Calculated properties

MgO4W (space group C2/m) by HSE06 → theoretical band gap 5.18 eV [experiment: MgO4W (P2/c): band gap 4.95 eV (77 K, excitation threshold of thermally stimulated luminescence)]
LiMgIrZn (space group F-43m) by PBEsol → formation energy -0.30 eV/atom
ZrIrAs (space group Pnma) by r²SCAN+rVV10 → density 12.03 g/cm³, energy above competing phases 43 meV/atom, cohesive energy 6.55 eV/atom, states at Fermi level 0.13 per eV per atom
AlCl2N3 (space group C2/m) by r²SCAN+rVV10 → density 2.22 g/cm³, energy above competing phases 306 meV/atom, cohesive energy 4.18 eV/atom
Ni2H (space group R3m) by r2SCAN → largest atomic moment 0.70 μB, magnetisation 0.00 T, size of the spin polarisation at Fermi level 0.0 %, lead of parallel spins over the best other order -6 meV per magnetic atom
ScZr (space group Pmmn) by r2SCAN → rise of pressure for each kelvin at fixed volume and 300 K by r2SCAN 1.49 MPa/K
N4YZr3 (space group Pm-3m) by phonons alone in PBEsol, at 300 K → mean free path of electrons at 300 K 6.7 nm
Nb2O6Sn (space group P-31m) by r²SCAN+rVV10 → magnetic moment 0.00 μB/atom
B2Sc2Sn (space group P-6m2) by r2SCAN → volume 15.0 Å³/atom
Cu4GeS4 (space group P21/c) by r²SCAN+rVV10 → formation energy -0.32 eV/atom
HO2ScSr (space group P4/mbm) by HSE06 → theoretical least direct gap 4.21 eV
GeHg2Li2Se5 (space group C2) by r²SCAN with spin-orbit coupling → spin splitting at the conduction edge in r2SCAN 1 meV, Rashba coefficient of the conduction edge in r2SCAN 0.15 eV Å, share of the conduction edge's spins on one axis in r2SCAN 77 %, overall share of the conduction edge's spins on one axis in r2SCAN 77 %, valley splitting of the valence edge in r2SCAN 0.000 meV